Computed values

Cs₃Zn₂W₂Cl₁₃ (Cm)
functional: r2SCAN+U+rVV10
magnetic moment: 0.0 μB/atom

La₂Rh₂Sn (P4/mbm)
functional: GGA-PBE
magnetic moment: 0.0 μB/atom

lanthanum manganite (C2/c)
functional: r2SCAN+U+rVV10
magnetic moment: 0.8 μB/atom

SnVF₆ (R3̄)
functional: r2SCAN+U
magnetic moment: 0.0 μB/atom

Ca2FeO3Cl2 (C2/m)
functional: r2SCAN+U
magnetic moment: 0.0 μB/atom

MnSb2O6 (P321)
functional: r2SCAN+U
magnetic moment: 0.0 μB/atom
experiment: saturation moment per atom 0.5444 μB (trigonal chiral layered, powder, in a saturating field, 2.4 K, pulsed-field magnetisation)

Ca₃Lu₂P₄ (C2/m)
functional: r2SCAN+rVV10
magnetic moment: 0.0 μB/atom

LaOHSe (P4/nmm)
functional: r²SCAN
magnetic moment: 0.0 μB/atom

Na₃RuO₄ (P2/c)
functional: r²SCAN
magnetic moment: 0.0 μB/atom

Y5Bi3Br6 (P31m)
functional: GGA-PBE
magnetic moment: 0.0 μB/atom

BaZn₈ (Fm3̄m)
functional: r²SCAN
magnetic moment: 0.0 μB/atom

copper(I) selenocyanate (P6₃mc)
functional: r²SCAN
magnetic moment: 0.0 μB/atom

Pr₂CuGaO₆ (P2₁/c)
functional: r²SCAN
remark: 4f moments left out
magnetic moment: 0.0 μB/atom

GdCu₂ (Imma)
functional: GGA-PBE
magnetic moment: 0.0 μB/atom

Y2CdO2Br4 (P21/m)
functional: r²SCAN
magnetic moment: 0.0 μB/atom

Li₅InS₄ (I222)
functional: r²SCAN
magnetic moment: 0.0 μB/atom

BeH2 (I-4m2)
functional: r²SCAN
magnetic moment: 0.0 μB/atom

Mg₂In₆Bi (P3̄1m)
functional: GGA-PBE
magnetic moment: 0.0 μB/atom

VMnP₂ (Pmn2₁)
functional: r²SCAN
magnetic moment: 0.0 μB/atom

Sb₂PoTe₂ (R3̄m)
functional: r2SCAN+D4
magnetic moment: 0.0 μB/atom

Ti₂Ni₂GeSi (Pmc2₁)
functional: GGA-PBE
magnetic moment: 0.0 μB/atom

Ta5V7B8 (Amm2)
functional: r²SCAN
magnetic moment: 0.0 μB/atom

LiAlB₈ (Cmmm)
functional: GGA-PBE
magnetic moment: 0.0 μB/atom

Mg₂MnZn₃ (R3̄m)
functional: r²SCAN
magnetic moment: 0.0 μB/atom